formula; symmetry; case; functional; result; experiment
rutile-type CaBr2; P42/mnm; -; SCAN; volume per atom 33.3 Å³/atom; CaBr2 (Pnnm): volume 32.74 Å³/atom (diffraction)
BiCl₃ (bismuth(III) chloride); No. 162; -; DFT-LDA; computed bandgap 2.85 eV; -
ordered Ta₀.₅Nb₀.₅WS₄; No. 187; -; DFT-LDA; heat of formation -1.11 eV per atom; -
Ge3C; P3m1; -; GGA-PBEsol; electronic DOS in a window of about ±0.2 eV centered on the Fermi energy 0.159 states/eV per atom; -
InLiTe; No. 62; on the lattice of NaLiTe; GGA-PBEsol; electronic DOS in a window of about ±0.4 eV centered on the Fermi energy 0.134 states/eV per atom; -
In2GaAlS6; R3; -; GGA-PBEsol; hole conductivity effective mass (directional harmonic mean) 0.652 m_0; -
Ga2InN3; P-3m1; -; MACE-MPA-0 (machine-learned potential); heat of formation 0.10 eV per atom; -
KAg3Se2; C2/m; +3% biaxial strain in the (010) plane; r²SCAN; "lattice constant a 17.03 Å; b 4.280 Å; lattice parameter c 9.139 Å; density 5.736 g/cm^3; mean nearest-neighbour distance 2.778 Å; shortest center-to-vertex distance in the Ag coordination polyhedron 2.614 Å"; KAg3Se2 (C2/m): a = 16.61, b = 4.384, c = 8.759 Å (crystal structure determination, on the paper's own axes)